berthierite (FeSb2S4): calculated and measured properties

Volume
- expt.: 21.65 Å³/atom (diffraction)
- expt.: 21.77 Å³/atom (diffraction)
- calculated, PET-OMAD-S (machine-learned potential): 19 Å³/atom
- calculated, PBE0: 22.98 Å³/atom
- calculated, rev-vdW-DF2: 19.74 Å³/atom
- calculated, PET-OMat-S (machine-learned potential): 20.41 Å³/atom
- calculated, PBE+D3: 19.01 Å³/atom
- calculated, HSE: 23.03 Å³/atom
- calculated, HSEsol: 21.54 Å³/atom
- calculated, r²SCAN+D4: 21.7 Å³/atom
- calculated, DFT-LDA: 18.44 Å³/atom
- calculated, GGA-PBE: 20.3 Å³/atom
- calculated, GGA-PBEsol: 18.89 Å³/atom
- calculated, r²SCANh: 22.8 Å³/atom
- calculated, r²SCAN: 22.35 Å³/atom
- calculated, vdW-DF3-opt2: 19.6 Å³/atom

Bulk modulus
- expt.: 37.2 GPa (single crystal, 295 K, single-crystal X-ray diffraction to 8 GPa)
- calculated, r²SCAN: 32.7 GPa